HfTiP (space group P6̄2m); PET-MAD-S 1.6 (machine-learned potential) (remark: without LO-TO splitting); top zone-centre optical mode 409 cm^-1
Hf₄C₃O (space group Cmmm); DFT-PBEsol (remark: without LO-TO splitting); top zone-centre optical mode 679 cm^-1
HfO₂ (space group Pnma); DFT-PBEsol (remark: without LO-TO splitting); top zone-centre optical mode 673 cm^-1 [observed: HfO2 (P21/c): highest zone-centre phonon = 773 cm⁻¹ (Raman scattering)]
Sn₂SiGe₂ (space group R3m), at 8 GPa; DFT-PBEsol (remark: without LO-TO splitting); top zone-centre optical mode 397 cm^-1
Ni₂In₃ (space group P3̄m1), -1% biaxial strain in the (11-20) plane; DFT-r2SCAN (remark: without LO-TO splitting); top zone-centre optical mode 221 cm^-1
HfTaAsP (space group P6̄m2); DFT-PBEsol (remark: without LO-TO splitting); top zone-centre optical mode 414 cm^-1
CoPd₃Ni₄ (space group P4/mmm); MACE-MPA-0 (machine-learned potential) (remark: without LO-TO splitting); top zone-centre optical mode 237 cm^-1
TiRhAg2 (space group I4/mmm), at 1.5 GPa; DFT-PBEsol (remark: without LO-TO splitting); top zone-centre optical mode 237 cm^-1
GaAl₄N₅ (space group Imm2); DFT-PBEsol (remark: without LO-TO splitting); top zone-centre optical mode 776 cm^-1
KTaAs₂ (space group I4̄2d), +1.6% biaxial strain in the (001) plane, other dimensions held; PET-OMat-S (machine-learned potential) (remark: without LO-TO splitting); top zone-centre optical mode 283 cm^-1
Mg₅SSeTe₃ (space group R3m); DFT-PBEsol (remark: without LO-TO splitting); top zone-centre optical mode 364 cm^-1
SrGe2Bi (space group P4/mmm); DFT-HSE06 (remark: without LO-TO splitting); top zone-centre optical mode 161 cm^-1